Compound	Symmetry	System	Functional	Remark	Result	experimental value
InGaZnO4	R3m	-0.75% biaxial strain in the (0001) plane	r2SCAN	-	hole mass (harmonic mean over directions) 1.166 m_e	-
InAlO3	R32	+1% biaxial strain in the (10-10) plane	PET-MAD-S 1.6 (machine-learned potential)	-	energy relative to the unstrained cell 2.383 meV/atom; mean in-plane stress, positive in tension 3.487 GPa	-
Ga3InO6	R3	-	revPBE	-	formation energy -1.56 eV per atom	-
tetragonal InAlHf2O6	P4/mmm	-	LDA	doubtful: it includes the strain energy of another functional's geometry	formation energy -2.61 eV per atom	-
rhombohedral CoAg2Al2	R-3m	FM	WC	-	net magnetic moment 0.10 μB per atom	-
HfMo2N3	P-3m1	-	TPSS	-	density of states within about 0.2 eV of the Fermi level 0.500 states/eV per atom	-
rhombohedral InGaSeTe	R3m	ε_biax = -1.5% in the (0001) plane	r2SCAN	-	theoretical smallest direct gap 1.079 eV	-
Ni2GeSi	P21	+0.5% biaxial strain in the (001) plane	PET-MAD-S 1.6 (machine-learned potential)	doubtful: it relaxed to a cell whose proportions differ from the given one's by over 8%	volume 12.3 Å³ per atom	-
monoclinic AgCuO2	C2/m	-	PET-OMAD-S (machine-learned potential)	-	volume 11.9 Å³ per atom	AgCuO2 (R-3m): volume = 12.39 Å³/atom (diffraction)
orthorhombic Ga2Al3N4As	Imm2	-	r2SCAN	-	lattice constant a 3.294 Å; lattice constant b 3.298 Å; lattice constant c 23.47 Å; density 4.577 g/cm³; mean distance to the nearest neighbour 1.983 Å	-
tetragonal Mn3AgN	P-4m2	ε_biax = -1.5% in the (001) plane	PBE	-	strain normal to the (001) plane 1.032 %	-
tetragonal Pt2NiCu9	P4/mmm	applied [001]–[100] shear of +1.2%	PBEsol	-	theoretical band gap 0.00 eV	-
tetragonal Co2ZrSi2	I4/mmm	ε_biax = +1.5% in the (001) plane	PBEsol	-	density of states at the Fermi level 0.619 states/eV per atom; energy relative to the unstrained cell 6.631 meV/atom; mean in-plane stress, positive in tension 4.902 GPa	-
tetragonal TaCo2Al	P4/mmm	-	SevenNet-l3i5 (machine-learned potential)	doubtful: it relaxed to a cell whose proportions differ from the given one's by over 8%	formation energy -0.42 eV per atom	-
Mo2SSe3	-	atomically thin sheet, uniaxial strain of +1% parallel to the shortest primitive vector	PBE	-	lowest optical phonon at the zone centre (negative if imaginary) 112.5 cm⁻¹	-
cubic NbFe3	Fm-3m	-	PBE	-	density of states within about 0.2 eV of the Fermi level 0.541 states/eV per atom; mean Fermi velocity 3.314 10⁵ m/s; spin polarisation near the Fermi level 9.23 %; largest spin moment on one atom 2.562 μB	-